Calculated properties

[MACE-MPA-0+D3(BJ) (machine-learned potential)] tetragonal cesium sodium gold chloride Cs2NaAuCl6 [No. 139] (remark: without LO-TO splitting): highest zone-center phonon frequency = 346 cm-1
[PBEsol] GaAlO3 [R32] (remark: without LO-TO splitting): highest zone-center phonon frequency = 700 cm-1
[PBE] In2PSb [P-4m2] (remark: without LO-TO splitting): highest zone-center phonon frequency = 262 cm-1
[PBEsol] trigonal Ca3P2 (calcium phosphide) [No. 164], uniaxial strain ∥ [11-20]: +1% (remark: without LO-TO splitting): highest zone-center phonon frequency = 272 cm-1
[PBEsol] orthorhombic GeSi7 [No. 38], uniaxial strain ∥ [001]: +1%, transverse dimensions constant (remark: without LO-TO splitting): highest zone-center phonon frequency = 495 cm-1
[PBE+D3(BJ)] monoclinic zirconium platinum sulfide ZrPtS4 [No. 10], biaxial ε∥ = +1.6%, (100) plane (remark: without LO-TO splitting): highest zone-center phonon frequency = 335 cm-1
[MACE-MPA-0 (machine-learned potential)] tetragonal lanthanum scandium aluminum oxide La2ScAlO6 [No. 87] (remark: without LO-TO splitting): highest zone-center phonon frequency = 697 cm-1
[SevenNet-l3i5 (machine-learned potential)] orthorhombic TlPbCl2Br [No. 51] (remark: without LO-TO splitting): highest zone-center phonon frequency = 175 cm-1
[r²SCAN] rock-salt indium monotelluride, at a pressure of 1 GPa (remark: without LO-TO splitting): highest zone-center phonon frequency = 88 cm-1
[r²SCAN] MgO (magnesium oxide), biaxial ε∥ = +3%, (111) plane (remark: without LO-TO splitting): highest zone-center phonon frequency = 351 cm-1; vs measured: unstrained MgO (rocksalt, Fm-3m): highest zone-centre phonon = 396.5 cm⁻¹ (single crystal, 295 K, infrared reflectance)
[PBE] tetragonal NaAlH4 (sodium alanate) [No. 88], -4.5% biaxial strain in (001), no Poisson relaxation (remark: without LO-TO splitting): highest zone-center phonon frequency = 1801 cm-1; vs measured: unstrained NaAlH4 (I41/a): highest zone-centre phonon = 1762 cm⁻¹ (Raman)
[PBE] trigonal indium aluminum nitride InAlN2 [No. 156], cell parameters taken from GaAlN2 (remark: without LO-TO splitting): highest zone-center phonon frequency = 906 cm-1